- Zr2Au (space group I4/mcm): r2SCAN+SOC calculated band gap 0.00 eV
- GeNbPd (space group I4mm, no. 107): rMGGAC density of states within about 0.2 eV of the Fermi level 0.637 states/eV per atom, mean Fermi velocity 3.556 10⁵ m/s
- HfRh (space group P2_1/m, no. 11): PET-OMat-S (machine-learned potential) volume 17.8 Å³/atom [experiment: HfRh (Pm-3m): volume = 16.80 Å³/atom (diffraction)]
- CoLaP (space group I4_1md, no. 109): PET-OMat-S (machine-learned potential) (remark: without LO-TO splitting) highest zone-center phonon 317 cm-1
- Bi4CdSr4Zn (space group Cm, no. 8), (001)-plane biaxial strain: +3.6%: r²SCAN energy relative to the unstrained cell 15.96 meV/atom, mean in-plane stress, positive in tension 2.017 GPa
- RbY2TlS4 (space group P-6m2): r²SCAN formation energy -1.97 eV/atom
- Al2CuTi (space group P4/mmm, no. 123): HISS lowest optical phonon at the zone centre (negative if imaginary) 164.7 cm⁻¹
- CSn2 (space group I-4m2, no. 119): HISS density of states within about 0.2 eV of the Fermi level 0.250 states/eV per atom
- Hf2Se3Te (space group Cm): rev-vdW-DF2 calculated band gap 0.00 eV
- In3Cr2NiO6 (space group C2/m): vdW-DF-cx+U (remark: not the ground state) magnetic moment 0.60 μB/atom
- BiGeSe3 (space group R-3, no. 148): r2SCAN+D3(BJ) volume 27.8 Å³/atom
- CsLiSe (space group P-6m2): DFT-LDA electron effective mass 0.28 m_e
- AlIn4Sb5 (space group I-4m2, no. 119): HSE calculated smallest direct gap 0.632 eV, hole mass (harmonic mean over directions) 0.087 m_e
- TaZn6Al (space group P4/mmm): r2SCAN+SOC calculated band gap 0.00 eV
- BaCu2S2 (space group I41/amd): mBEEF volume 25.8 Å³/atom [experiment: BaCu2S2 (Pnma): volume = 19.67 Å³/atom (diffraction)]
- TiNbGe (space group P4/nmm): LDA (VWN) (remark: doubtful: it includes the strain energy of another functional's geometry) energy relative to the P-62m structure 45.01 meV/atom
- As4CdGa2Pb (space group I-42m, no. 121): PBE0-1/3 calculated band gap 1.20 eV
- Cu2Pt2Ti (space group I4/mmm, no. 139): HSE (remark: doubtful: the cell is unstable against strain in DFT) elastic constant C11 160.7 GPa, elastic constant C12 202.5 GPa, elastic constant C13 146.1 GPa, elastic constant C33 366.8 GPa, elastic constant C44 92.00 GPa
- PdTeSe (space group P3m1): TM volume 21.7 Å³/atom
- CaCu2S4Si (space group I-42m, no. 121), +1.6% axial strain along [100] at fixed cross-section: GW (G0W0 from r2SCAN) calculated smallest direct gap 2.740 eV
- AlIrRhZn (space group F-43m, no. 216), (110)-plane biaxial strain: -1.6%: SevenNet-l3i5 (machine-learned potential) (remark: without LO-TO splitting) highest zone-center phonon 297 cm-1
- moganite (silica) (space group C2/c, no. 15), (010)-plane biaxial strain: +0.5%: MACE-MPA-0 (machine-learned potential) volume 13.9 Å³/atom [experiment: unstrained SiO2 (C2/c): volume = 12.67 Å³/atom (298 K, diffraction)]
- Sc2InN3 (space group Immm), -1.6% biaxial strain in the (010) plane: r²SCAN volume 11.7 Å³/atom
- Co2Si (dicobalt silicide) (space group Fm-3m, no. 225), (001)-plane biaxial strain: +1%: GGA-PBEsol (remark: doubtful) magnetic moment 0.18 μB/atom
- SnPtGe (space group F-43m): RPA@r2SCAN formation energy -0.31 eV/atom
- CdSe3Zn2 (space group P3m1, no. 156), pressurized to 1.5 GPa: r²SCAN lowest optical phonon at the zone centre (negative if imaginary) 35.11 cm⁻¹
- Al3Pd2Sc (space group P6/mmm, no. 191): r²SCAN lowest optical phonon at the zone centre (negative if imaginary) 45.56 cm⁻¹
- AlAs2Ga3P2 (space group Pmm2, no. 25), pressurized to 1 GPa: r2SCAN+D3(BJ) volume 21.0 Å³/atom
- Mo3S2SeTe3 (space group Cm, no. 8): DFT-LDA hole mass (harmonic mean over directions) 1.159 m_e
- L12 Pd3Pt, (001) plane strained biaxially by -3%, remaining dimensions unchanged: HSE lowest optical phonon at the zone centre (negative if imaginary) 149.8 cm⁻¹
- Al2Cu2SSe3 (space group C2, no. 5): HSE density 4.434 g/cm³, mean distance to the nearest neighbour 2.333 Å, lattice constant a 12.19 Å, lattice constant b 5.568 Å, lattice constant c 5.555 Å, β of the conventional cell 116.7 °
- pyrochlore scandium disilicate (space group Fd-3m, no. 227), pressurized to 4 GPa: PET-OMAD-S+D3(BJ) (machine-learned potential) lowest optical phonon at the zone centre (negative if imaginary) 84.72 cm⁻¹